{"formula": "V4NbC4", "sg": "I4/m", "xc": "r²SCAN", "density of states within about 0.2 eV of the Fermi level [states/eV per atom]": 0.665}
{"formula": "Ag4Zn2InGa", "sg": "Cmmm", "case": "+1.5% uniaxial strain along [001], other dimensions held", "xc": "PBEsol", "lowest optical phonon at the zone centre (negative if imaginary) [cm⁻¹]": 16.57}
{"formula": "CsCu2VS4", "sg": "Ama2", "xc": "optPBE-vdW", "volume [Å³/atom]": 24.6}
{"formula": "Mg2Cd2HgTe5", "sg": "R3m", "xc": "r²SCAN", "lowest optical phonon at the zone centre (negative if imaginary) [cm⁻¹]": 18.64, "lattice thermal conductivity across the c axis at 300 K [W/(m K)]": 2.817}
{"formula": "Nb2VMo", "sg": "Fm-3m", "xc": "BEEF-vdW", "bulk modulus [GPa]": 192}
{"formula": "SrCaBi2O6", "sg": "R3", "xc": "r²SCAN", "volume [Å³/atom]": 15.3}
{"formula": "ZnCd3SSeTe2", "sg": "Cm", "xc": "HSE06", "mean distance from Cd to its 4 nearest neighbours [Å]": 2.724, "mean distance from Zn to its 4 nearest neighbours [Å]": 2.550}
{"formula": "Sr3TiSn2O9", "sg": "P-3m1", "xc": "HSE06", "elastic Debye temperature [K]": 590.5}
{"formula": "MgRuSn", "sg": "Pmmm", "case": "at the lattice parameters of MgRuGa", "xc": "r²SCAN", "lowest optical phonon at the zone centre (negative if imaginary) [cm⁻¹]": 119.5}
{"formula": "AuAlS2", "sg": "R-3m", "xc": "PBEsol", "bulk modulus [GPa]": 86}
{"formula": "MoPd8", "sg": "I4/mmm", "xc": "rVV10", "density of states within about 0.2 eV of the Fermi level [states/eV per atom]": 0.901}
{"formula": "Li2CdSnS3Se", "sg": "Cm", "xc": "optB86b-vdW", "remark": "doubtful: it includes the strain energy of another functional's geometry", "formation energy [eV/atom]": -0.92}
{"formula": "RuPtO4", "sg": "Cmmm", "case": "+2.4% equibiaxial strain in (001)", "xc": "PBEsol", "density of states within about 0.2 eV of the Fermi level [states/eV per atom]": 0.623, "energy relative to the unstrained cell [meV/atom]": 14.04, "mean in-plane stress, positive in tension [GPa]": 8.620}
{"formula": "Ti3Nb2Co", "sg": "P4/mmm", "xc": "MACE-MPA-0 (machine-learned potential)", "highest zone-centre vibration of the computed cell [cm⁻¹]": 258.0}
{"formula": "Rb2AgAlBr6", "sg": "Fm-3m", "case": "at the lattice parameters of Rb2AgAlCl6", "xc": "PBEsol", "remark": "doubtful", "mean electronic relative permittivity": 4.485, "long-wavelength refractive index (mean over directions)": 2.118}
{"formula": "Ti4V2CN5", "sg": "P3m1", "xc": "PBEsol+DMFT", "largest lasting moment of a d shell in the paramagnet [μB]": 0.195, "largest instantaneous moment of a d shell [μB]": 1.706, "mass enhancement of the quasiparticles": 1.231}
{"formula": "NiCoGa2", "sg": "P4/mmm", "xc": "r2SCAN+rVV10", "formation energy [eV/atom]": -0.28}
{"formula": "HfNbMo6", "sg": "P4/mmm", "xc": "PBEsol", "resistivity at 300 K [μΩ cm]": 6.3}
{"formula": "WMoPtAl", "sg": "F-43m", "xc": "EAM (force field)", "bulk modulus [GPa]": 192}
{"formula": "SrRhSi", "sg": "P4/nmm", "case": "on the lattice of SrCoSi", "xc": "r²SCAN", "remark": "without LO-TO splitting", "highest zone-center phonon [cm-1]": 393}
{"formula": "PtNiCu2", "sg": "P4/mmm", "xc": "PBEsol", "resistivity times mean free path, ρλ (in the basal plane) [10⁻¹⁶ Ω m²]": 5.888, "resistivity times mean free path, ρλ (along c) [10⁻¹⁶ Ω m²]": 9.283, "Poisson's ratio (Hill average)": 0.352, "longitudinal speed of sound in a polycrystal [km/s]": 4.836, "transverse speed of sound in a polycrystal [km/s]": 2.308, "elastic Debye temperature [K]": 336.8}
{"formula": "HfVTi2N4", "sg": "Cmmm", "xc": "HISS", "remark": "doubtful: the k-mesh, or the interpolation on it, may be too coarse", "density of states within about 0.2 eV of the Fermi level [states/eV per atom]": 0.324}
{"formula": "Ca4NBiTe", "sg": "Cmcm", "xc": "PET-OMat-S (machine-learned potential)", "remark": "without LO-TO splitting", "highest zone-center phonon [cm-1]": 426}
{"formula": "Ag2Cu2TiTe4", "sg": "I-42m", "case": "+1.5% equibiaxial strain in (001)", "xc": "PBEsol", "remark": "without LO-TO splitting", "highest zone-center phonon [cm-1]": 270}
{"formula": "In3Al3NP5", "sg": "P3m1", "xc": "PBEsol", "formation energy [eV/atom]": -0.28}
{"formula": "CaLa2Ir", "sg": "R-3m", "xc": "r²SCAN", "formation energy [eV/atom]": -0.48}
{"formula": "wolframite-type magnesium molybdate", "sg": "P2/c", "case": "-1.2% equibiaxial strain in (001)", "xc": "PET-OMat-S (machine-learned potential)", "volume [Å³/atom]": 11.1, "measured": "unstrained MgMoO4 (C2/m): volume = 13.23 Å³/atom (293 K, diffraction)"}
{"formula": "CdPbAs2", "sg": "P-4m2", "xc": "PET-OMAD-S (machine-learned potential)", "volume [Å³/atom]": 29.4}
{"formula": "In2SeCl4", "sg": "I4/mmm", "xc": "MACE-MPA-0 (machine-learned potential)", "formation energy [eV/atom]": -0.70}
{"formula": "In3NP2", "sg": "Imm2", "xc": "LDA", "volume [Å³/atom]": 20.9}
{"formula": "Na2HgSnSe4", "sg": "I-4", "xc": "PBEsol", "hole mass (harmonic mean over directions) [m_e]": 0.447, "shear modulus (Hill average) [GPa]": 5.90, "Young's modulus (Hill average) [GPa]": 16.37, "elastic constant C11 [GPa]": 41.48, "elastic constant C12 [GPa]": 24.77, "elastic constant C13 [GPa]": 23.89}
{"formula": "TaWMo2N4", "sg": "Amm2", "xc": "r²SCAN", "formation energy [eV/atom]": -0.60}